Computed values

Pb2Mg5S4Se3 in R3m, no. 160
functional: MS1
remark: doubtful: it includes the strain energy of another functional's geometry
heat of formation: -1.11 eV/atom

Zr6RuGa2 in P-62m
functional: SCAN
remark: doubtful: it includes the strain energy of another functional's geometry
heat of formation: -0.52 eV/atom

TaTi2W3Al2 in C2, no. 5
functional: DFT-PBEsol
heat of formation: -0.12 eV/atom

Nb3B2 in P4/mbm, no. 127
functional: DFT-PBEsol
heat of formation: -0.70 eV/atom

Heusler MnCo2Si
functional: SevenNet-0 (machine-learned potential)
heat of formation: -0.45 eV/atom
lab value: formation enthalpy -0.4394 eV/atom (powder, 298 K, high-temperature direct synthesis calorimetry)

TiNb2Ru4Al in R3m, no. 160, R3m-type order, 25% pairs of dissimilar atoms
functional: SG4
remark: doubtful: it includes the strain energy of another functional's geometry
heat of formation: -0.54 eV/atom

MgSb4O8 in P-1, no. 2
functional: hybrid DFT (HSE06)
heat of formation: -1.39 eV/atom

Ba3Al2GeSi in C2/c, no. 15
functional: PET-OMat-S (machine-learned potential)
heat of formation: -0.41 eV/atom

FeSi-type CrSi
functional: DFT-PBEsol
heat of formation: -0.37 eV/atom
lab value: formation enthalpy -13.1 kcal/mol (298 K)

Li2UO4 in Cmmm, no. 65
functional: DFT-PBEsol
heat of formation: -2.64 eV/atom
lab value: Li2UO4 (Pnma): formation enthalpy -2.9141 eV/atom (298.15 K)

Cd5Cu in Cmmm, no. 65
functional: SCAN+rVV10
remark: doubtful: it includes the strain energy of another functional's geometry
heat of formation: 0.09 eV/atom

Sb2RuTiO6 in C2/m, no. 12
functional: DFT (r2SCAN)
heat of formation: -1.50 eV/atom

Fe3As2O8 in P-1
functional: DFT-PBEsol
heat of formation: -1.07 eV/atom

InRhCo2C in P4/mmm, no. 123
functional: DFT-PBEsol
heat of formation: -0.09 eV/atom

NiRu7 in Fm-3m, no. 225
functional: MS0
heat of formation: 0.17 eV/atom

BaAuLiGe2 in I-4m2, no. 119
functional: DFT (r2SCAN)
heat of formation: -0.58 eV/atom

Ba2MgSeO6 in Fm-3m, no. 225
functional: vdW-DF-cx
remark: doubtful: it includes the strain energy of another functional's geometry
heat of formation: -2.32 eV/atom

La3Co7Pd2 in R-3m, no. 166
functional: optB88-vdW
remark: doubtful: it includes the strain energy of another functional's geometry
heat of formation: -0.13 eV/atom

La3S4 in Cmmm, no. 65
functional: hybrid DFT (HSE06)
remark: doubtful: it includes the strain energy of another functional's geometry
heat of formation: -2.32 eV/atom
lab value: La3S4 (I-43d): formation enthalpy -401 kcal/mol, or -2.48 eV/atom (298 K)

Ni9ZnBi2 in P4/mmm, no. 123
functional: DFT (LDA)
heat of formation: 0.02 eV/atom

Ti3TaAl2N2 in P-3m1, P-3m1 order with 17% unlike pairs
functional: DFT (r2SCAN)
heat of formation: -1.19 eV/atom

Pt5NiZn4 in P4/mmm, no. 123
functional: SCAN
heat of formation: -0.54 eV/atom

Ba4Rh2AuZn in P-6m2, no. 187
functional: SevenNet-0 (machine-learned potential)
heat of formation: -0.43 eV/atom

La2Co3Ga in R-3m, no. 166
functional: DFT (r2SCAN)
heat of formation: -0.07 eV/atom

NbCo in P2/m, no. 10
functional: MACE-MPA-0 (machine-learned potential)
heat of formation: -0.08 eV/atom

PtTiGeSi in P4mm, no. 99
functional: DFT (LDA)
heat of formation: -0.52 eV/atom

MgCdBe2S4 in P3m1
functional: DFT-PBEsol
heat of formation: -0.93 eV/atom

CuAgAl2Te4 in P1, no. 1
functional: PET-MAD-S 1.6 (machine-learned potential)
heat of formation: -0.39 eV/atom

GaAl4P2As3 in I-4m2, no. 119
functional: MACE-MPA-0 (machine-learned potential)
heat of formation: -0.50 eV/atom

Rb2InH5 in P4/mmm
functional: hybrid DFT (HSE06)
heat of formation: -0.07 eV/atom

B4 MgS
functional: hybrid DFT (HSE06)
heat of formation: -1.58 eV/atom
lab value: MgS (cubic, Fm-3m): formation enthalpy -345.6 kJ/mol, or -1.791 eV/atom (298 K)

ScPd5Sb in P4/mmm, no. 123
functional: DFT-PBEsol
heat of formation: -0.70 eV/atom